First-principles data

r2SCAN meta-GGA run on Ta4W2AuTe [Cmcm] finished: net spin moment = 0.00 Bohr magnetons per atom
r2SCAN meta-GGA run on ScVC2 [P63/mmc] finished: crystallographic density D_x = 4.70 g/cm³, cohesive energy = 6.63 eV/atom, DOS at the Fermi level = 0.324 per eV per atom
r2SCAN meta-GGA run on SrCaBN2H [Pnma] finished: compression modulus = 65 GPa
r2SCAN meta-GGA run on Y3Co7Au2 [Pmma] (remark: the magnetic order is undecided) finished: max. atomic moment = 1.86 Bohr magnetons, saturation magnetic polarisation J_s = 0.65 T, magnitude of the spin polarisation P at the Fermi energy = 45 %, magnetic energy difference ΔE = E_other − E_FM (lowest-energy other order) = 1 meV per magnetic atom
r2SCAN meta-GGA run on CuVO4 [Imma] finished: calculated bandgap energy = 0.46 eV
HSE06 hybrid DFT run on LiMg14InSeS15 [P2/m] finished: calculated band gap including spin-orbit coupling = 2.75 eV, decomposition energy ΔE_d (compound minus competing phases) = 27 meV atom⁻¹
HSE06+D3 run on HgTe [P3221] finished: mean atomic volume = 29.2 Å3/atom; vs experiment: HgTe (F-43m): volume = 33.85 Å³/atom (diffraction)
r2SCAN+rVV10 run on (01-12) NASICON NaMo2(PO4)3 surface finished: ionization potential = 5.70 eV
r2SCAN+U run on Fe8TiO14 [R3] finished: saturation magnetic polarisation J_s = 0.16 T, magnetic energy difference ΔE = E_other − E_FM (lowest-energy other order) = -221 meV per magnetic atom
band alignment (HSE06, as a correction to r2SCAN+rVV10) run on (10-10) ScAl7P8 surface [P3m1], against: water (remark: about 0.5 eV more on a face of like energy) finished: HER driving force of conduction-band electrons at pH 7 from HSE06 = 0.21 eV
r2SCAN meta-GGA run on Ti8C4H [R-3m] finished: formation energy from the elements = -0.76 eV/atom
r2SCAN meta-GGA run on magnesium orthostannate (Mg2SnO4) [R3m], NM calculation finished: crystallographic density D_x = 4.84 g/cm³, cohesive energy = 5.00 eV/atom; vs experiment: Mg2SnO4 (Fd-3m): density = 4.74 g/cm³
r2SCAN+rVV10 run on dicobalt triselenide (Co2Se3) [Pbcn] finished: shear modulus = 81 GPa, elastic modulus (E) = 201 GPa
r2SCAN meta-GGA run on B3AsO6 [P212121] finished: formation energy from the elements = -2.20 eV/atom
r2SCAN meta-GGA run on (311) ScVOs2 surface [Fm-3m] finished: E_vac − E_F = 3.40 eV
r2SCAN meta-GGA run on Ru2TaSn [I4/mmm] finished: compression modulus = 244 GPa
r2SCAN meta-GGA run on NaTa14Nb4S4 [P4/mmm] finished: crystallographic density D_x = 11.85 g/cm³, decomposition energy ΔE_d (compound minus competing phases) = 30 meV atom⁻¹, cohesive energy = 6.95 eV/atom, DOS at the Fermi level = 0.68 per eV per atom
HSE06 hybrid DFT run on GeAsSe [Pnna] finished: calculated smallest direct gap = 2.38 eV, calculated band gap including spin-orbit coupling = 2.25 eV
r2SCAN meta-GGA run on Hf5C3Bi2 [I4/mmm] finished: mean atomic volume = 18.8 Å3/atom
r2SCAN meta-GGA run on Ca5Ga2 [C2/c], O(i) finished: M_tot(host cell + one O atom) − M_tot(host cell) = 1.62 Bohr magnetons
r2SCAN meta-GGA run on Ir2Sn2Sb [P63/mmc], (0001) surface finished: specific surface energy = 0.89 J/m²
r2SCAN meta-GGA run on Na2SbAsO6 [Imma], He(i) finished: He–host binding energy for a single guest atom = -0.16 eV, excess volume of the cell with one added He atom over the pristine cell = 0.6 Å3, M_tot(host cell + one He atom) − M_tot(host cell) = 0.00 Bohr magnetons
r2SCAN meta-GGA run on YbSiAs2 [I-42d] finished: formation energy from the elements = -0.66 eV/atom
r2SCAN meta-GGA run on plumbous oxide (PbO) [P4/nmm] finished: shear modulus = 12 GPa, elastic modulus (E) = 30 GPa